First-principles data

| Crystal | Space group | System | Method | Remark | Result | observed |
|---|---|---|---|---|---|---|
| NiAg2Cu4 | R3m | - | DFT-PBEsol | - | mean atomic volume 12.9 Å³ per atom | - |
| Zr$_{6}$RuTe$_{2}$ | P31m | - | SOGGA | - | average DOS within approximately ±0.4 eV of the Fermi level 0.814 states/eV per atom | - |
| Ca$_{4}$CdCu$_{3}$O$_{8}$ | I4/mmm | - | DFT-PBEsol | - | average DOS within approximately ±0.4 eV of the Fermi level 0.141 states/eV per atom; ΔH$_{mix}$ relative to CaCuO$_{2}$ (P4/mmm) and CaCdO$_{2}$ (P4/mmm) -1.857 meV atom⁻¹ | - |
| In$_{5}$GeSe$_{3}$S | Cm | - | PET-OMat-S (machine-learned potential) | - | mean atomic volume 24.9 Å³ per atom | - |
| Sc$_{6}$O$_{5}$ (010) surface | C2/m | 4.7 Å film | DFT-r2SCAN | - | average DOS within approximately ±0.2 eV of the Fermi level 0.590 states/eV per atom | - |
| Ba$_{3}$ZnN$_{2}$O (110) surface | P4/mmm | 5.7 Å film | DFT-HSE06 | - | E$_{vac}$ − E$_{CBM}$ 1.23 eV | - |
| Nb2Si | I4/mcm | (101) surface, 9.8 Å film | DFT-HSE06 | - | WF 3.82 eV | - |
| Rb2NbCl6 | Fm-3m | neutral He interstitial, 36-atom cell, from the pure elements | DFT (LDA) | doubtful: it includes the strain energy of another functional's geometry | defect formation energy 0.12 eV | - |
| CuNbSe3 | R-3 | - | OFR2 | doubtful: it includes the strain energy of another functional's geometry | enthalpy of formation -0.54 eV per atom | - |
| SnGeSi$_{10}$ | Pmm2 | Al-on-Si substitution ($\mathrm{Al_{Si}}$) (site 7 of 10), 1 in 20 | SCAN+rVV10 | doubtful: it includes the strain energy of another functional's geometry | energy of substitution 0.76 eV | - |
| ordered Ta$_{0.75}$Nb$_{0.25}$Se$_{2}$ | R3m | - | r2SCAN+D3(BJ) | doubtful: the cells may differ in a second way, such as a distortion that only some of them made, so their differences needn't come from the stated change | average DOS within approximately ±0.4 eV of the Fermi level 0.580 states/eV per atom; ΔH$_{mix}$ relative to TaSe$_{2}$ (R3m) and NbSe$_{2}$ (R3m) -5.518 meV atom⁻¹ | - |
| Zr$_{3}$CoAl$_{3}$Sn$_{2}$ | P31m | neutral Al vacancy ($\mathrm{V_{Al}}$), 27-atom cell | DFT-r2SCAN | - | average outward relaxation of the first-neighbor shell around the defect -0.036 Å; largest displacement of a host atom 0.174 Å | - |
| Pt$_{4}$Cu$_{3}$Al$_{3}$ (11$\bar{2}$0) surface | P3m1 | 8.3 Å film | HSEsol | - | WF 4.65 eV | - |
| lithium uranium bromide (Li2UBr6) | C2/m | (110) surface plane, 11.4 Å thick | r2SCAN+SOC | - | computed E$_{g}$ 0.79 eV | - |
| Ti$_{2}$NbSn | Cmcm | - | MS-B86bl | doubtful: it includes the strain energy of another functional's geometry | enthalpy of formation -0.38 eV per atom | - |
| Pt$_{3}$PdNi$_{2}$Si$_{6}$ | Pmm2 | - | PET-OMat-S (machine-learned potential) | - | Hill shear modulus 54.35 GPa; Young's modulus (Voigt–Reuss–Hill average) 146.8 GPa; ν (Hill average) 0.351; longitudinal sound speed in the polycrystalline material 4.906 km s⁻¹; v$_{t}$ (polycrystal) 2.352 km s⁻¹; elastic-constant Debye temperature T$_{D}$ 328.5 K | - |
| Ta$_{2}$VO$_{6}$ | Cm | - | DFT-r2SCAN | - | mean atomic volume 11.6 Å³ per atom | Ta2VO6 (P42/mnm): volume 11.05 Å³/atom (diffraction) |
| ZrCuGe | I4/mmm | Ga-on-Ge substitution ($\mathrm{Ga_{Ge}}$), 25% Ga | SCAN+rVV10 | - | average DOS within approximately ±0.4 eV of the Fermi level 0.426 states/eV per atom | - |
| SrPb2F6 | Immm | (001) surface, 6.2 Å film | DFT-PBEsol | - | ionisation energy 6.15 eV | - |
| In$_{3}$Ga$_{3}$PAs$_{5}$ | P1 | - | SevenNet-0 (machine-learned potential) | - | mean atomic volume 26.0 Å³ per atom | - |
| HfZr$_{2}$ZnO | Cmc2$_{1}$ | - | DFT-r2SCAN | - | enthalpy of formation -1.30 eV per atom | - |
| Ta4FeZn | P4/mcc | (101) surface, 5.8 Å film | DFT-r2SCAN | - | surface energy σ 2.74 J/m^2 | - |
| MnCo$_{2}$Ga$_{8}$ (110) surface | Cmmm | 12.8 Å film | DFT-HSE06 | doubtful: it includes the strain energy of another functional's geometry | surface energy σ 1.12 J/m^2 | - |
| Ir$_{3}$Zn$_{2}$Ga (010) surface | Cmmm | 19.1 Å film | DFT-r2SCAN | - | computed E$_{g}$ 0.00 eV | - |